Formula  Space group  Case  Theory  Remark  Result  lab value
ordered Ga₀.₇₅Al₀.₂₅N  Cm  (010) surface, 4.7 Å film  r2SCAN  -  theoretical minimum direct band gap 1.874 eV  Ga0.75Al0.25N (alloy, P63mc): band gap = 3.95 eV (film, 106 nm, 300 K, spectroscopic ellipsometry)
PbSe (lead selenide)  Cmcm  -  rev-vdW-DF2  -  me* 0.12 m0  PbSe (NaCl type, Fm-3m): electron mass = 0.3 m_e (300 K, density-of-states)
β-lead(II) oxide  Pbcm  sheet, 1 layer  r2SCAN+D3(BJ)  -  theoretical minimum direct band gap 3.268 eV  bulk PbO (P4/nmm): smallest direct gap = 2.84 eV (300 K, optical absorption)
3R-tungsten disulfide  R3m  -  LDA (VWN)  -  theoretical maximum bandgap in the neighbourhood of the Fermi energy 0.826 eV; theoretical energy gap between occupied and unoccupied states 0.826 eV  optical gap = 2.07 eV (3R)
MgLu₂S₄  I4₁/amd  Ag-for-Mg substitution (Ag_Mg), 1 in 4  PBEsol  -  a 7.653 Å; lattice constant c 10.93 Å; doped-site bond distance d_avg, averaged over the 4 nearest neighbours 2.485 Å; atomic volume change ΔΩ/Ω0 -0.095 %  -
ordered HfSe₁.₇₅Te₀.₂₅  Pm  Bi-for-Se substitution (Bi_Se) (site 1 of 7), 7.14% Bi  PBE+D3(BJ)  doubtful: the moment doesn't fit the electron count, so bands are partly filled on this k-mesh  net μ_spin per cell 0.692 μ_B; maximum local spin moment 0.156 μ_B  -
ZrTa₂C₃  P3̄m1  B-for-C substitution (B_C) (next to 6 Ta), 16.7% B  SCAN  -  DOS near EF (about ±0.4 eV) 0.253 states/eV per atom  -
CoFe  Cmmm  (100) surface, 9.9 Å film  r2SCAN  doubtful: it includes the strain energy of another functional's geometry  surface energy per unit area 2.77 J/m²  -
Ga₃Al₃As₄P₂  P1  -  PBEsol  -  V/N 21.9 Å^3/atom  -
TaNbC2  C2/m  (010) surface, 9.5 Å film  PBE  -  DOS near EF (about ±0.2 eV) 0.384 states/eV per atom  -
PtNiSi₂  Pmn2₁  (100) surface, 7.0 Å film  RPBE  -  work function Φ 4.73 eV  -
InAlPSb  R3m  (112̄0) surface, 4.3 Å film  PBEsol  -  E_vac − E_CBM 3.73 eV  -